Q: What does DFT (r2SCAN) give for CoMn2Ni (Pmmm, #47)?
A: The net magnetic moment is 0.3 μB per atom.

Task: estimate the DFT (PBE) result for BiO6Pb2Ta (Fm-3m, #225).
Answer: mean electron effective mass 0.34 electron masses

Task: estimate the DFT (LDA) result for BiGa4PSb2 (I-4, #82).
Answer: lowest optical phonon at the zone centre (negative if imaginary) 51.86 cm⁻¹

Q: What does PET-MAD-S 1.6+D3(BJ) (machine-learned potential) give for ordered Ga0.5Al0.5Sb (R3m, #160)?
A: The volume is 29 Å³ per atom.

Task: estimate the r2SCAN+rVV10 result for CrZrCN (R3m) (-1.5% biaxial strain in the (0001) plane) (remark: not the ground state).
Answer: density of states within about 0.2 eV of the Fermi level 0.281 states/eV per atom, mean Fermi velocity 3.923 10⁵ m/s, spin polarisation near the Fermi level 55.62 % and largest spin moment on one atom 2.713 μB

Measurements on unstrained Cl4Cs6O (R-3c) find a volume of 38.18 Å³/atom (diffraction).
Task: estimate the PET-OMat-S+D3(BJ) (machine-learned potential) result for Cl4Cs6O (R-3c, #167) ((0001) biaxial strain, ε = -2%).
Answer: volume 38 Å³ per atom

Task: estimate the DFT (PBEsol) result for ordered Cu2Sb0.5As0.5 (P4mm, #99) (uniaxially strained by -1% along [100]).
Answer: volume 15 Å³ per atom

Q: What does DFT (PBEsol) give for Ca2H6Os (Fm-3m, #225) ((110) biaxial strain, ε = +2%)?
A: The volume is 10 Å³ per atom.

Task: estimate the MACE-MPA-0 (machine-learned potential) result for titanium(IV) oxide (P3121, #152) (+1.6% [1-100] uniaxial strain, lateral dimensions fixed).
Answer: energy relative to the unstrained cell 0.899 meV/atom and uniaxial stress, positive in tension 0.910 GPa

Task: estimate the DFT (r2SCAN) result for CaF7InMn (C2/c, #15).
Answer: largest spin moment on one atom 4.610 μB

Q: What does PET-OMat-S (machine-learned potential) give for PbTe2Zn (P3m1, #156)?
A: The formation energy is -0.3 eV per atom.

Q: What does DFT (PBEsol) give for Co2FeMnNi4 (Pmm2, #25) (uniaxially strained by +1.2% along [001])?
A: The lattice constant a is 3.479 Å, the lattice constant b is 3.487 Å, the lattice constant c is 7.064 Å, the density is 8.980 g/cm³, the mean distance to the nearest neighbour is 2.455 Å and the shortest distance from Fe to its first shell of neighbours is 2.438 Å.

Task: estimate the DFT (PBEsol) result for CdMnTe2 (Cm, #8).
Answer: largest spin moment on one atom 4.117 μB

Task: estimate the PW91 result for ordered Ge0.5Si0.5O2 (P21/c, #14) (uniaxially strained by -0.5% along [010]) (remark: doubtful: the differences between the cells may be largely numerical noise or rounding).
Answer: hole mass (harmonic mean over directions) 1.297 m_e

Q: What does DFT (PBEsol) give for O6SnSr2Zr (I4/m, #87) ((100) biaxial strain, ε = +1.5%) (remark: doubtful)?
A: The mean electron effective mass is 0.50 electron masses.

Measurements on Cd2As2O7 (C2/m) find a = 6.945, b = 9.037, c = 4.853 Å (X-ray diffraction, on the paper's own axes).
Q: What does DFT (PBEsol) give for thortveitite-type cadmium diarsenate?
A: The density is 5.292 g/cm³, the mean distance to the nearest neighbour is 1.800 Å, the lattice constant a is 6.984 Å, the lattice constant b is 9.097 Å, the lattice constant c is 4.906 Å and the β of the conventional cell is 101.6 °.